DFT results

Ba4Te2I3 in P-3m1 | r2SCAN, from the optical spectrum | conduction-electron plasma energy 1.92 eV
Dy3Ni7Be2 in R-3m | DFT (r2SCAN) | volume 13 Å³ per atom
Dy5AuTl4 in P4/mmm | DFT (r2SCAN) (remark: 4f moments left out; the magnetic order is undecided) | largest local moment 0.11 Bohr magnetons | saturation magnetic polarisation J_s 0.02 T | magnitude of the spin polarization at the Fermi level 0.00 % | energetic preference for ferromagnetism over the lowest-lying alternative ordering 1 meV per magnetic atom
RbAg2AsS4(010) slab in I222 | DFT (r2SCAN) | ionization energy 5.1 eV
BaSr2Y2Cu2PtO10 in Cm | r2SCAN+U | Λ_50 (r2SCAN+U phonon BTE, 300 K) 14.9 nm | relative weight of four-phonon processes in the scattering of heat-conducting phonons at 300 K (r2SCAN+U Boltzmann transport) 12.2 %
Heusler SmCu2In | DFT (r2SCAN) | shear modulus G 39 GPa | tensile modulus 103 GPa
Cu3Zn(P2O7)2 in P1 | r2SCAN+U with the gap of HSE06, with independent particles | thin-film extinction coefficient (k) at λ = 193 nm 0.13 | refractive index n of the film at 193 nm 1.68
Cs2Cd2S3 in C2/m | Boltzmann equation in r2SCAN | coherence fraction κ_C/(κ_P + κ_C) at 300 K from r2SCAN BTE calculations 20.11 % | lattice thermal conductivity anisotropy ratio κ_max/κ_min at 300 K (BTE, r2SCAN) 2.00 | smallest eigenvalue of the κ_L tensor at 300 K (r2SCAN-BTE) 0.39 W m⁻¹ K⁻¹ | average phonon broadening relative to mode frequency at 300 K from the BTE with the r2SCAN functional 7.69 % | average lattice thermal conductivity at 300 K (r2SCAN) 0.559 W m⁻¹ K⁻¹
Mn2AlCr3Se8 in R-3m, (11-23) surface | DFT (r2SCAN) | surface energy σ 0.8 J m⁻²
Li4NpO5 in I4/m, temperature: 300 | Boltzmann equation in PBEsol (remark: without scattering by spins) | PBEsol-BTE ⟨κ_lat⟩ at 300 K 3.79 W m⁻¹ K⁻¹ | lowest directional κ_L at 300 K from the PBEsol phonon Boltzmann transport equation 3.63 W m⁻¹ K⁻¹ | PBEsol-BTE phonon thermal conductivity anisotropy factor (maximum/minimum) at T = 300 K 1.14
Zr3Mn4Ge4 in Immm | DFT (r2SCAN) | magnetic moment per atom 0.0 μB per atom
MnGa2Se4 in I-4 | hybrid DFT (HSE06) | computed E_g 2.7 eV; vs measured: band gap = 2.67 eV (defective chalcopyrite, single crystal, 0 K, temperature-dependent optical absorption)
ZrPd2P2 in P-3m1 | DFT (r2SCAN) | volume 17 Å³ per atom
HfRhSi in Pnma, (112) surface | DFT (r2SCAN) | surface energy σ 2.1 J m⁻²
CoScTe in F-43m | AMSET (on HSE06's bands) | electron drift mobility in the photodiode 96.9 cm²/Vs | photodiode hole mobility μ_h 192.8 cm²/Vs
cubic CdTe | perturbation theory (r2SCAN) | high-frequency dielectric constant used as input to AMSET 7.5
Sc2MoO6 in P321, temperature: 300 | DFT (r2SCAN) | largest principal value of the r2SCAN BTE lattice thermal conductivity tensor at 300 K 3.36 W m⁻¹ K⁻¹ | direction-averaged phonon thermal conductivity of the isotopically pure crystal at 300 K from the Boltzmann transport equation with r2SCAN 3.07 W m⁻¹ K⁻¹ | r2SCAN BTE 4ph share of heat-carrying phonon scattering at T = 300 K 7.6 % | cutoff MFP giving half of the total lattice thermal conductivity at 300 K by the BTE with the r2SCAN meta-GGA 24.5 nm | r2SCAN phonon thermal conductivity in the a direction at 300 K from Boltzmann transport theory 2.90 W m⁻¹ K⁻¹ | lattice thermal conductivity along the b axis at 300 K (BTE, r2SCAN) 2.90 W m⁻¹ K⁻¹
MgZnSeS in P3m1 | hybrid DFT (HSE06) | volume 23 Å³ per atom
Ta5Si3N in P63/mcm | DFT-PBEsol | magnetic moment per atom 0.0 μB per atom
Mg2Pd3Au in P4/mmm | G₀W₀@r2SCAN | τ_e at 2 eV (G₀W₀) 8.5 fs | inelastic mean free path of electrons at 2 eV from one-shot GW 9.9 nm | inelastic mean free path of electrons at 5 eV from one-shot GW 1.9 nm | hot-hole lifetime at 2 eV (G0W0) 11.3 fs | hot-hole inelastic mean free path λ_h at 2 eV from one-shot GW 2.0 nm
CuMg2InSe4 in Pmn21, ISPIN = 1 | r2SCAN+rVV10 | volume 25 Å³ per atom
NiHfF6 in R-3 | DFT (r2SCAN) | shear modulus G 27 GPa | tensile modulus 51 GPa
TbPdAs in Pnma, compare: elements | RPBE (remark: 4f levels left out) | GGA-RPBE atomic volume 20.12 Å³ per atom | RPBE formation energy -1.137 eV per atom
fergusonite LuNbO4 in C2/c | hybrid DFT (HSE06) | computed E_g 5.3 eV